Computed values

Within MS2, an atomically thin sheet of ReMoSe3S is found to have a density of states within about 0.2 eV of the Fermi level of 0.430 states/eV per atom.
Within AM05, NbRuO4 [I-4m2, tetragonal] is found to have a density of states within about 0.2 eV of the Fermi level of 0.660 states/eV per atom, a spin polarisation near the Fermi level of -42.00 % and a largest spin moment on one atom of 0.462 μB.
HfTe2 [P-3m1] was studied in DFT (r2SCAN), where its density of states within about 0.2 eV of the Fermi level equals 0.225 states/eV per atom and its mean Fermi velocity equals 4.697 10⁵ m/s.
Fe2Pt3Pd3 [P4mm] (on the lattice of Fe2Pt3Ni3) was studied in DFT-PBEsol, where its density of states within about 0.2 eV of the Fermi level equals 1.098 states/eV per atom, its spin polarisation near the Fermi level equals -41.88 % and its largest spin moment on one atom equals 3.033 μB.
K2ZrWO6 [P4/mmm] (-2.4% biaxial strain in the (100) plane) was studied in DFT-PBE, where its density of states within about 0.2 eV of the Fermi level equals 0.110 states/eV per atom, its energy relative to the unstrained cell equals 18.97 meV/atom and its mean in-plane stress, positive in tension equals -9.999 GPa.
Within DFT (r2SCAN), Cu3Au-type Pt3Sc is found to have a density of states within about 0.2 eV of the Fermi level of 0.665 states/eV per atom and a mean Fermi velocity of 4.062 10⁵ m/s.
Within optB88-vdW, rock salt titanium mononitride [Fm-3m, cubic] (under uniaxial strain of +1% in the [111] direction) is found to have a density of states within about 0.2 eV of the Fermi level of 0.435 states/eV per atom and a mean Fermi velocity of 6.825 10⁵ m/s.
Mo2ZrHfN4 [Pmm2, orthorhombic] (under biaxial strain of +2% in the (001) plane) was studied in DFT (r2SCAN), where its density of states within about 0.2 eV of the Fermi level equals 0.245 states/eV per atom, its energy relative to the unstrained cell equals 16.01 meV/atom and its mean in-plane stress, positive in tension equals 11.59 GPa.
Experiment gives Mn3Si (Fm-3m) an ordered moment of 0.19 μB (single crystal, for Mn, single-crystal neutron diffraction). Heusler-type trimanganese silicide was studied in DFT-PBE (remark: doubtful), where its density of states within about 0.2 eV of the Fermi level equals 0.801 states/eV per atom, its mean Fermi velocity equals 1.886 10⁵ m/s, its spin polarisation near the Fermi level equals 85.87 % and its largest spin moment on one atom equals 2.390 μB.
PbCuBaO4 [I4mm, tetragonal] was studied in PBE+U, where its density of states within about 0.2 eV of the Fermi level equals 0.386 states/eV per atom.
An atomically thin sheet of PtTaS3Se (-1% equibiaxial in-plane strain) was studied in DFT (r2SCAN), where its density of states within about 0.2 eV of the Fermi level equals 0.592 states/eV per atom.
Experimentally, Sn (Fd-3m) has a C11 of 69 GPa (inelastic neutron scattering), a C12 of 29.3 GPa (gray tin) and a C44 of 36.2 GPa (gray tin, 300 K). Experimentally, Sn (I41/amd) has a shear modulus of 20 GPa. Experimentally, Sn (β, I41/amd) has a Young's modulus of 54 GPa. α-tin [Fd-3m, cubic] was studied in DFT (r2SCAN), where its density of states within about 0.2 eV of the Fermi level equals 0.029 states/eV per atom, its shear modulus (Hill average) equals 25.39 GPa, its Young's modulus (Hill average) equals 63.77 GPa, its elastic constant C11 equals 67.52 GPa, its elastic constant C12 equals 31.60 GPa and its elastic constant C44 equals 32.01 GPa.